First-principles data

1. PdPuI6 [C2/m, no. 12]: r²SCAN+rVV10 cell volume per atom 38.9 Å³ per atom
2. K5OBr2Cl [Immm]: r²SCAN+rVV10 cell volume per atom 30.9 Å³ per atom
3. VPt6Zn [P4/mmm]: r2SCAN cell volume per atom 14.7 Å³ per atom
4. BaBi2As2 [R-3m, no. 166]: r²SCAN+rVV10 cell volume per atom 31.6 Å³ per atom
5. ZnMnGa4Se8 [C2, no. 5]: r²SCAN+rVV10 cell volume per atom 24.1 Å³ per atom
6. Zr12In3Al [P4/mmm]: r2SCAN cell volume per atom 21.9 Å³ per atom
7. WRh2Pt2 [C2/m, no. 12]: r2SCAN cell volume per atom 14.6 Å³ per atom
8. CsK2ZrBr8 [P2/m, no. 10]: r²SCAN+rVV10 cell volume per atom 38.4 Å³ per atom
9. Ag5Sc2F12 [C2/m, no. 12]: r2SCAN cell volume per atom 13.6 Å³ per atom
10. Fe5PdPt6 [Cmmm, no. 65]: r2SCAN cell volume per atom 14.2 Å³ per atom
11. Ag10Ge4O13 [P-1, no. 2]: r2SCAN cell volume per atom 14.4 Å³ per atom
12. Nd3Cu4Ge4 [Immm]: r2SCAN cell volume per atom 18.8 Å³ per atom
13. HfO(SO4) [C2/c, no. 15]: r2SCAN cell volume per atom 13.5 Å³ per atom
14. Ca2CrTiO6 [P2_1/c, no. 14]: r²SCAN+U cell volume per atom 10.8 Å³ per atom
15. Mg6Cu16Si7-type Nb6Ni16Ge7: r2SCAN cell volume per atom 12.6 Å³ per atom
16. Y2Cu6Ga [P-3m1, no. 164]: r2SCAN cell volume per atom 15.8 Å³ per atom
17. BaTa12S16 [Cm, no. 8]: r2SCAN cell volume per atom 18.7 Å³ per atom
18. Ba2Au4Zn3In [P-4m2, no. 115]: r2SCAN cell volume per atom 23.6 Å³ per atom
19. Ac2NiNpO8 [P-1, no. 2]: r²SCAN+U cell volume per atom 15.0 Å³ per atom
20. Eu4As2O [I4/mmm, no. 139]: r²SCAN+rVV10 cell volume per atom 25.1 Å³ per atom; vs measured: volume = 26.57 Å³/atom (diffraction)
21. Na4SiSe4 [Pnma]: r²SCAN+rVV10 cell volume per atom 25.4 Å³ per atom; vs measured: volume = 25.83 Å³/atom (294 K, diffraction)
22. La2Ni16Ga [R3m, no. 160]: r2SCAN cell volume per atom 12.9 Å³ per atom
23. Mg6Pt2Ga [Immm, no. 71]: r2SCAN cell volume per atom 19.7 Å³ per atom
24. Zr2RhAu [Amm2]: r2SCAN cell volume per atom 19.3 Å³ per atom
25. Rb2SmTbO4 [P2/m]: r2SCAN cell volume per atom 17.7 Å³ per atom
26. RbNaPu2Cl8 [P2/m, no. 10]: r²SCAN+rVV10 cell volume per atom 30.7 Å³ per atom
27. V6MnRh [Amm2]: r2SCAN cell volume per atom 12.9 Å³ per atom
28. ZnSc4Se2S [P2/m, no. 10]: r2SCAN cell volume per atom 19.7 Å³ per atom
29. La3Ni2 [R-3c, no. 167]: r2SCAN cell volume per atom 27.2 Å³ per atom
30. C6H6CuIN2O [P2_1/c, no. 14]: r²SCAN+rVV10 cell volume per atom 12.1 Å³ per atom; vs measured: volume = 12.84 Å³/atom (173 K, diffraction)
31. SrCuZnF6 [C2, no. 5]: r²SCAN+U cell volume per atom 14.1 Å³ per atom
32. Sc4CS2 [Cmmm, no. 65]: r2SCAN cell volume per atom 18.4 Å³ per atom